DFT results

Calculations on Ca2RhIn3 (P63/mmc) with DFT (r2SCAN) (remark: metallic, and in good metals electrons carry most of the heat) yield a K/G of 1.74, a longitudinal elastic wave velocity (v_l) of 4.30 km s⁻¹, a shear-wave speed c_s of 2.46 km s⁻¹, a v_m of 2.73 km s⁻¹, a Θ_D of 285 K and an amorphous limit of the lattice thermal conductivity of 0.63 W m-1 K-1.
Calculations on Y6CN2 (C2/m) with r2SCAN+rVV10 (remark: metallic, and in good metals electrons carry most of the heat) yield a K/G of 2.10, a longitudinal elastic wave velocity (v_l) of 5.09 km s⁻¹, a shear-wave speed c_s of 2.75 km s⁻¹, a v_m of 3.07 km s⁻¹, a Θ_D of 328 K and an amorphous limit of the lattice thermal conductivity of 0.76 W m-1 K-1.
With DFT (r2SCAN), we obtain for Cu2CdSnSe3S (Cm) a K/G of 2.76, a longitudinal elastic wave velocity (v_l) of 4.12 km s⁻¹, a shear-wave speed c_s of 2.03 km s⁻¹, a v_m of 2.28 km s⁻¹, a Θ_D of 237 K and an amorphous limit of the lattice thermal conductivity of 0.55 W m-1 K-1.
Calculations on YTaPt6 (No. 123) with DFT (r2SCAN) (remark: metallic, and in good metals electrons carry most of the heat) yield a K/G of 2.20, a longitudinal elastic wave velocity (v_l) of 4.45 km s⁻¹, a shear-wave speed c_s of 2.37 km s⁻¹, a v_m of 2.65 km s⁻¹, a Θ_D of 310 K and an amorphous limit of the lattice thermal conductivity of 0.79 W m-1 K-1.
With DFT (r2SCAN), we obtain for CeRu3B2 (No. 191) (remark: metallic, and in good metals electrons carry most of the heat) a K/G of 2.16, a longitudinal elastic wave velocity (v_l) of 6.30 km s⁻¹, a shear-wave speed c_s of 3.37 km s⁻¹, a v_m of 3.76 km s⁻¹, a Θ_D of 475 K and an amorphous limit of the lattice thermal conductivity of 1.3 W m-1 K-1. As measured, it has a Debye temperature of 251.9 K (calorimetric, T^3 term of low-temperature specific heat).
With r2SCAN+rVV10, we obtain for antimony(V) fluoride (No. 87) a K/G of 1.29, a longitudinal elastic wave velocity (v_l) of 3.76 km s⁻¹, a shear-wave speed c_s of 2.32 km s⁻¹, a v_m of 2.56 km s⁻¹, a Θ_D of 323 K and an amorphous limit of the lattice thermal conductivity of 0.84 W m-1 K-1.
Calculations on FeRhCu2 (No. 119) with DFT (r2SCAN) (remark: metallic, and in good metals electrons carry most of the heat) yield a K/G of 2.71, a longitudinal elastic wave velocity (v_l) of 5.41 km s⁻¹, a shear-wave speed c_s of 2.69 km s⁻¹, a v_m of 3.02 km s⁻¹, a Θ_D of 389 K and an amorphous limit of the lattice thermal conductivity of 1.1 W m-1 K-1.
Calculations on stannous sulfide (No. 19) with r2SCAN+rVV10 yield a K/G of 1.91, a longitudinal elastic wave velocity (v_l) of 2.83 km s⁻¹, a shear-wave speed c_s of 1.57 km s⁻¹, a v_m of 1.75 km s⁻¹, a Θ_D of 177 K and an amorphous limit of the lattice thermal conductivity of 0.38 W m-1 K-1. Experiment gives SnS (Pnma) a longitudinal speed of sound of 3715 m/s (ultrasonic pulse echo) and a transverse speed of sound of 1701 m/s (ultrasonic pulse echo). Experiment gives SnS (orthorhombic layer, Pnma) a Debye temperature of 300 K (calorimetric, three-dimensional Debye fit over narrow temperature range).
Calculations on Hf4TaZn3 (No. 123) with DFT (r2SCAN) (remark: metallic, and in good metals electrons carry most of the heat) yield a K/G of 2.90, a longitudinal elastic wave velocity (v_l) of 3.91 km s⁻¹, a shear-wave speed c_s of 1.90 km s⁻¹, a v_m of 2.13 km s⁻¹, a Θ_D of 241 K and an amorphous limit of the lattice thermal conductivity of 0.62 W m-1 K-1.
With DFT (r2SCAN), we obtain for ZrCr6Ge6 (No. 38) (remark: metallic, and in good metals electrons carry most of the heat) a K/G of 1.00, a longitudinal elastic wave velocity (v_l) of 5.37 km s⁻¹, a shear-wave speed c_s of 3.52 km s⁻¹, a v_m of 3.85 km s⁻¹, a Θ_D of 464 K and an amorphous limit of the lattice thermal conductivity of 1.1 W m-1 K-1.
With DFT (r2SCAN), we obtain for Na2PdO3 (No. 12) a K/G of 1.69, a longitudinal elastic wave velocity (v_l) of 6.16 km s⁻¹, a shear-wave speed c_s of 3.54 km s⁻¹, a v_m of 3.93 km s⁻¹, a Θ_D of 526 K and an amorphous limit of the lattice thermal conductivity of 1.5 W m-1 K-1.
Calculations on Rb3W2Cl9 (No. 194) with r2SCAN+U+rVV10 yield a K/G of 2.16, a longitudinal elastic wave velocity (v_l) of 2.67 km s⁻¹, a shear-wave speed c_s of 1.43 km s⁻¹, a v_m of 1.59 km s⁻¹, a Θ_D of 158 K and an amorphous limit of the lattice thermal conductivity of 0.34 W m-1 K-1.
Calculations on Sr3Te2Se (P-3m1) with r2SCAN+rVV10 yield a K/G of 1.56, a longitudinal elastic wave velocity (v_l) of 3.93 km s⁻¹, a shear-wave speed c_s of 2.31 km s⁻¹, a v_m of 2.56 km s⁻¹, a Θ_D of 234 K and an amorphous limit of the lattice thermal conductivity of 0.45 W m-1 K-1.
With DFT (r2SCAN), we obtain for SrMgPd4Sb2 (No. 166) (remark: metallic, and in good metals electrons carry most of the heat) a K/G of 3.00, a longitudinal elastic wave velocity (v_l) of 3.75 km s⁻¹, a shear-wave speed c_s of 1.80 km s⁻¹, a v_m of 2.03 km s⁻¹, a Θ_D of 221 K and an amorphous limit of the lattice thermal conductivity of 0.55 W m-1 K-1.
Calculations on Tl2Zn(H2P2O7)2·2H2O (No. 2) with DFT (r2SCAN) yield a K/G of 2.08, a longitudinal elastic wave velocity (v_l) of 3.16 km s⁻¹, a shear-wave speed c_s of 1.71 km s⁻¹, a v_m of 1.91 km s⁻¹, a Θ_D of 249 K and an amorphous limit of the lattice thermal conductivity of 0.70 W m-1 K-1.
Calculations on Na5H7Se4O18 (No. 2) with DFT (r2SCAN) yield a K/G of 1.99, a longitudinal elastic wave velocity (v_l) of 4.40 km s⁻¹, a shear-wave speed c_s of 2.41 km s⁻¹, a v_m of 2.69 km s⁻¹, a Θ_D of 353 K and an amorphous limit of the lattice thermal conductivity of 0.99 W m-1 K-1.
With r2SCAN+U, we obtain for RbCrUO6 (P21/c) a K/G of 1.92, a longitudinal elastic wave velocity (v_l) of 3.57 km s⁻¹, a shear-wave speed c_s of 1.98 km s⁻¹, a v_m of 2.21 km s⁻¹, a Θ_D of 259 K and an amorphous limit of the lattice thermal conductivity of 0.65 W m-1 K-1.
With DFT (r2SCAN), we obtain for Zr4NiCu (No. 124) (remark: metallic, and in good metals electrons carry most of the heat) a K/G of 7.51, a longitudinal elastic wave velocity (v_l) of 4.37 km s⁻¹, a shear-wave speed c_s of 1.47 km s⁻¹, a v_m of 1.67 km s⁻¹, a Θ_D of 187 K and an amorphous limit of the lattice thermal conductivity of 0.58 W m-1 K-1.
Calculations on Sc3Ge2 (R-3) with DFT (r2SCAN) (remark: metallic, and in good metals electrons carry most of the heat) yield a K/G of 1.49, a longitudinal elastic wave velocity (v_l) of 5.84 km s⁻¹, a shear-wave speed c_s of 3.47 km s⁻¹, a v_m of 3.84 km s⁻¹, a Θ_D of 415 K and an amorphous limit of the lattice thermal conductivity of 0.94 W m-1 K-1.
With DFT (r2SCAN), we obtain for Ti2TaP (No. 63) (remark: metallic, and in good metals electrons carry most of the heat) a K/G of 1.89, a longitudinal elastic wave velocity (v_l) of 6.12 km s⁻¹, a shear-wave speed c_s of 3.41 km s⁻¹, a v_m of 3.80 km s⁻¹, a Θ_D of 454 K and an amorphous limit of the lattice thermal conductivity of 1.2 W m-1 K-1.
Calculations on Sc6GaS5 (C2/m) with DFT (r2SCAN) (remark: metallic, and in good metals electrons carry most of the heat) yield a K/G of 1.51, a longitudinal elastic wave velocity (v_l) of 6.90 km s⁻¹, a shear-wave speed c_s of 4.09 km s⁻¹, a v_m of 4.53 km s⁻¹, a Θ_D of 512 K and an amorphous limit of the lattice thermal conductivity of 1.2 W m-1 K-1.
With DFT (r2SCAN), we obtain for Mg14InAl (No. 123) (remark: metallic, and in good metals electrons carry most of the heat) a K/G of 1.80, a longitudinal elastic wave velocity (v_l) of 5.71 km s⁻¹, a shear-wave speed c_s of 3.23 km s⁻¹, a v_m of 3.59 km s⁻¹, a Θ_D of 381 K and an amorphous limit of the lattice thermal conductivity of 0.86 W m-1 K-1.
With r2SCAN+rVV10, we obtain for Y6PtTe3Se2 (C2/m) (remark: metallic, and in good metals electrons carry most of the heat) a K/G of 1.79, a longitudinal elastic wave velocity (v_l) of 4.24 km s⁻¹, a shear-wave speed c_s of 2.40 km s⁻¹, a v_m of 2.67 km s⁻¹, a Θ_D of 266 K and an amorphous limit of the lattice thermal conductivity of 0.56 W m-1 K-1.
Calculations on LiCdMoF6 (No. 163) with r2SCAN+U yield a K/G of 2.73, a longitudinal elastic wave velocity (v_l) of 4.76 km s⁻¹, a shear-wave speed c_s of 2.36 km s⁻¹, a v_m of 2.65 km s⁻¹, a Θ_D of 337 K and an amorphous limit of the lattice thermal conductivity of 0.96 W m-1 K-1.